{"compound": "Fe2Rh3In", "space_group": "P-3m1, trigonal", "system": "-1% biaxial strain in the (11-20) plane", "method": "GGA-PBEsol", "lattice parameter a [Å]": 4.265, "lattice constant c [Å]": 5.269, "ρ_calc [g cm⁻³]": 10.61, "mean nearest-neighbour distance [Å]": 2.556, "shortest Rh–neighbor distance in the first coordination shell [Å]": 2.526, "d_max from Rh to its first coordination shell [Å]": 3.181}
{"compound": "ordered Ta0.5Nb0.5C", "space_group": "P-6m2, hexagonal", "system": "-0.8% biaxial strain in the (0001) plane", "method": "SevenNet-l3i5 (machine-learned potential)", "volume per atom [A^3/atom]": 13.2}
{"compound": "Sr2FeBiO6", "space_group": "Fm-3m, cubic", "method": "LDA", "remark": "not the ground state; doubtful", "D(E) averaged from about 0.2 eV below to about 0.2 eV above EF [states/eV per atom]": 0.198, "DOS spin polarization near EF [%]": -83.63}
{"compound": "NbW2Mo2", "space_group": "Cm, monoclinic", "system": "+2.4% biaxial strain in the (001) plane", "method": "r²SCAN", "volume per atom [A^3/atom]": 16.6}
{"compound": "KMo2S6", "space_group": "Fd-3m, cubic", "method": "GGA-PBE", "remark": "doubtful", "D(E) averaged from about 0.4 eV below to about 0.4 eV above EF [states/eV per atom]": 0.605}
{"compound": "tetragonal tungsten silicide", "space_group": "I4/mmm, tetragonal", "method": "r2SCAN+SOC", "D(E) averaged from about 0.2 eV below to about 0.2 eV above EF [states/eV per atom]": 0.071}
{"compound": "Ta4WTiC6", "space_group": "C2/m, monoclinic", "system": "+1.2% biaxial strain in the (100) plane", "method": "LDA", "D(E) averaged from about 0.4 eV below to about 0.4 eV above EF [states/eV per atom]": 0.340}
{"compound": "B2 NbRu", "space_group": "Pm-3m", "method": "GGA-PBEsol", "volume per atom [A^3/atom]": 15.4, "expt.": "volume = 16.14 Å³/atom (diffraction)"}
{"compound": "Ba2SrO3", "space_group": "P-3m1, trigonal", "system": "at 3 GPa", "method": "GGA-PBEsol", "volume per atom [A^3/atom]": 18.9}
{"compound": "Ca2BiTaO6", "space_group": "I4/m, tetragonal", "system": "on the lattice of Sr2BiTaO6", "method": "GGA-PBEsol", "calculated minimum vertical band gap [eV]": 2.571}
{"compound": "vacancy-ordered double perovskite caesium hexachloroplatinate", "space_group": "Fm-3m, cubic", "system": "+1.5% biaxial strain in the (001) plane", "method": "CHGNet 0.3.0 (machine-learned potential)", "energy relative to the unstrained structure [meV/atom]": 0.607, "half-trace of the in-plane stress tensor (compression negative) [GPa]": 0.189}
{"compound": "ordered CsPbBr2.5I0.5", "space_group": "Cmmm, orthorhombic", "system": "+1.6% biaxial strain in the (010) plane, other dimensions held", "method": "GGA-PBEsol", "mean nearest-neighbour distance [Å]": 3.158, "shortest I–neighbor distance in the first coordination shell [Å]": 3.129, "d_max from I to its first coordination shell [Å]": 3.129}
{"compound": "ordered ZnSe0.5Te0.5", "space_group": "Pm, monoclinic", "system": "Pm order with 44% unlike pairs", "method": "HSE06@PBE", "calculated bandgap energy [eV]": 1.61, "expt.": "ZnSe0.5Te0.5 (alloy, F-43m): band gap = 2.12 eV"}
{"compound": "ordered Sn0.2Si0.8C", "space_group": "I-4, tetragonal", "method": "GGA-PBEsol", "shear sound speed (polycrystalline) [km s⁻¹]": 6.106, "Debye temperature from elastic constants [K]": 893.9}
{"compound": "AlI3", "system": "sheet, +2% biaxial strain in its plane", "method": "r2SCAN+D3(BJ)", "ionization energy [eV]": 6.64}
{"compound": "Hf2NbCN2", "space_group": "P-3m1, trigonal", "method": "SevenNet-0 (machine-learned potential)", "elastic stiffness coefficient c44 [GPa]": 122.0, "polycrystalline Poisson's ratio ν (Hill average)": 0.357, "polycrystalline longitudinal sound velocity [km s⁻¹]": 6.123, "shear sound speed (polycrystalline) [km s⁻¹]": 2.889, "Debye temperature from elastic constants [K]": 425.4}
{"compound": "Pb3SSe2", "space_group": "P-3m1, trigonal", "method": "SCAN", "calculated bandgap energy [eV]": 0.64}
{"compound": "W2Nb", "space_group": "I4/mmm, tetragonal", "method": "SevenNet-0 (machine-learned potential)", "volume per atom [A^3/atom]": 16.8}
{"compound": "CdSiCS", "space_group": "P3m1, trigonal", "method": "SevenNet-0 (machine-learned potential)", "remark": "without LO-TO splitting", "highest-frequency Γ mode without LO–TO splitting [cm^-1]": 673}
{"compound": "Pb2TiSnO6", "space_group": "P4/mmm, tetragonal", "method": "GGA-PBE", "remark": "doubtful", "hole effective mass (harmonic mean over directions) [m_e]": 0.507}
{"compound": "Cs2GeCl6", "space_group": "Fm-3m", "system": "-0.75% biaxial strain in the (001) plane", "method": "GGA-PBEsol", "volume per atom [A^3/atom]": 29.3, "expt.": "unstrained Cs2GeCl6 (Fm-3m): volume = 29.56 Å³/atom (diffraction)"}
{"compound": "Ba6N2PSb", "space_group": "P4/mmm", "method": "GGA-PBEsol", "ΔEf [eV/atom]": -0.72}
{"compound": "ordered HgS0.5Se0.25Te0.25", "space_group": "P3m1, trigonal", "system": "P3m1 order with 20% unlike pairs", "method": "PET-OMat-S+D3(BJ) (machine-learned potential)", "volume per atom [A^3/atom]": 29.0}
{"compound": "CoPtNi2Al4", "space_group": "I4/mmm, tetragonal", "system": "-1.5% biaxial strain in the (001) plane", "method": "GGA-PBE", "net spin moment [μ_B/atom]": 0.12}
{"compound": "ordered Sn0.5Ge0.25Si0.25O2", "space_group": "Pm, monoclinic", "system": "-1.5% biaxial strain in the (001) plane", "method": "HSE06@PBE", "calculated bandgap energy [eV]": 3.53}
{"compound": "ordered Cs0.5Rb0.5MgCl3", "space_group": "P-6m2, hexagonal", "system": "-2% biaxial strain in the (0001) plane", "method": "GGA-PBE", "lattice parameter a [Å]": 7.190, "lattice constant c [Å]": 6.262, "ρ_calc [g cm⁻³]": 2.842, "mean nearest-neighbour distance [Å]": 2.728, "shortest Cl–neighbor distance in the first coordination shell [Å]": 2.510, "d_max from Cl to its first coordination shell [Å]": 2.512}
{"compound": "BaSc2TiO6", "space_group": "R32", "system": "at 2.5 GPa", "method": "GGA-PBE", "volumetric change [%]": -2.391}
{"compound": "In3Au2CuSn6", "space_group": "P-3m1, trigonal", "method": "PET-OMat-S (machine-learned potential)", "volume per atom [A^3/atom]": 27.2}
{"compound": "Co2NiCu", "space_group": "I4/mmm, tetragonal", "method": "GGA-PBE", "D(E) averaged from about 0.2 eV below to about 0.2 eV above EF [states/eV per atom]": 1.183, "mean Fermi speed [10⁵ m/s]": 2.610, "DOS spin polarization near EF [%]": -73.24, "maximum spin magnetic moment on a single atom [μB]": 1.693, "direction-averaged Drude plasma frequency [eV]": 6.096, "intraband plasma energy for polarisation parallel to the basal plane [eV]": 6.109}
{"compound": "CuAu-ordered GaP0.5As0.5", "space_group": "P-4m2, tetragonal", "system": "+2% biaxial strain in the (100) plane", "method": "GGA-PBE", "volume per atom [A^3/atom]": 22.9}
{"compound": "Li5ZrP3", "space_group": "C2/c, monoclinic", "method": "PET-OMat-S (machine-learned potential)", "Voigt–Reuss–Hill shear modulus [GPa]": 30.46, "E_VRH [GPa]": 75.03, "polycrystalline Poisson's ratio ν (Hill average)": 0.232, "polycrystalline longitudinal sound velocity [km s⁻¹]": 6.202, "shear sound speed (polycrystalline) [km s⁻¹]": 3.666, "Debye temperature from elastic constants [K]": 462.9}
{"compound": "Al3SbAs2", "space_group": "P3m1, trigonal", "method": "GGA-PBE", "calculated bandgap energy [eV]": 0.62}